DFT results

The (110) surface of Ag5Zn2Ga4 (C2/m) (9.0 Å film) was studied in BEEF-vdW, where its calculated band gap equals 0.00 eV. Li2PbMnCl6 (R-3) was studied in PBEsol+DMFT, where its calculated band gap equals 4.13 eV. Within PBEsol, SrPd2Al (Pmmn) is found to have a calculated band gap of 0.00 eV. Within HSEsol, Hf3Ir3GaGe2 (P-62m) is found to have a calculated band gap of 0.00 eV. Within r2SCAN, Au6Zn8Ga (R-3) is found to have a calculated band gap of 0.00 eV. A (10-10) film of LaScPd2Ga2 (about 12 Å thick, with Zn for the outermost Ga) was studied in optPBE-vdW, where its calculated band gap equals 0.00 eV. Within HISS+SOC, an InAsF6(11-20) slab (R-3) (7.6 Å slab) is found to have a calculated band gap of 5.48 eV. SrO (P63/mmc) was studied in HSE06, where its calculated band gap equals 4.02 eV. When SrO (Fm-3m) is measured, the band gap is 5.8 eV. GaScO3 (R3c) was studied in TASK, where its calculated band gap equals 5.70 eV. Within HISS, CaPtGe (P21/c) is found to have a calculated band gap of 0.00 eV. Within HSEsol, the (100) surface of YRh2B2C (I4/mmm) (5.6 Å film) is found to have a calculated band gap of 0.00 eV. Within HSE06, MgRuO4 (I41/a) (remark: doubtful) is found to have a calculated band gap of 0.91 eV. Sr6MgAg (I4/mmm) was studied in HSE06, where its calculated band gap equals 0.00 eV. A free-standing 2D crystal of rhombohedral CrCl3 (1-layer) was studied in HSE06, where its calculated band gap equals 3.81 eV. Experiment gives CrCl3 (2D monolayer of edge-sharing CrCl6 octahedra, R-3) a band gap of 2.68 eV (monolayer, film, 4.3 K, scanning tunnelling spectroscopy). a rutile-type PdF2(001) slab (P42/mnm) (8.7 Å slab) was studied in WC, where its calculated band gap equals 0.00 eV. Within r²SCAN+rVV10, the (110) surface of CoNi2Sn4 (C2/m) (7.6 Å film) is found to have a calculated band gap of 0.00 eV. post-perovskite MgGeO3 (Cmcm) was studied in HSE06, where its calculated band gap equals 4.80 eV. In the lab, MgGeO3 (Pbca) shows an optical gap of 5.68 eV (polycrystal, 295 K, diffuse reflectance). Within HISS, a Nb5Mo(110) slab (P4/mmm) (6.9 Å slab) is found to have a calculated band gap of 0.00 eV. Within HISS+SOC, a Ca2PtO4(100) slab (Pbam) (14.3 Å slab) is found to have a calculated band gap of 2.15 eV. The (001) surface of MnB (Cmcm) (13.2 Å film) was studied in HSEsol, where its calculated band gap equals 0.00 eV. Experiment gives bulk MnB (Pnma) a band gap of 0 eV (a metal, no gap). Within HSE12, a VOF(001) slab (P41212) (4.6 Å slab) is found to have a calculated band gap of 2.91 eV. A free-standing 2D crystal of Sn3Se2S4 (P-1) (1-layer) was studied in rev-vdW-DF2, where its calculated band gap equals 1.19 eV. Within HSEsol, Nb5W (C2/m) is found to have a calculated band gap of 0.00 eV. La4Au3Pb (Pmm2) was studied in HSE12s, where its calculated band gap equals 0.00 eV. A (010) film of IrAsTe (about 12 Å thick, with Se for the outermost Te) was studied in HSE06, where its calculated band gap equals 1.40 eV. Rb3AuSn4 (Pmmn) was studied in LDA, where its calculated band gap equals 0.63 eV. Sb4As2Se3 (C2/m) was studied in HLE17 (remark: doubtful: so small a gap may close between the k-points), where its calculated band gap equals 0.03 eV. The (10-10) surface of Nb (P63/mmc) (14.1 Å film) was studied in HSE06, where its calculated band gap equals 0.00 eV. Experiment gives bulk Nb (Im-3m) a band gap of 0 eV (a metal, no gap). Within r2SCAN, a WTi3C4(100) slab (I4/mmm) (6.4 Å slab) is found to have a calculated band gap of 0.00 eV. a Sc2InAlN4(110) slab (P4/mmm) (8.9 Å slab) was studied in r2SCAN, where its calculated band gap equals 0.81 eV. Within rev-vdW-DF2, a free-standing 2D crystal of TlCdF2Br (P4mm) (1-layer) is found to have a calculated band gap of 0.83 eV. Ba6CaMg (I4/mmm) was studied in LDA, where its calculated band gap equals 0.00 eV.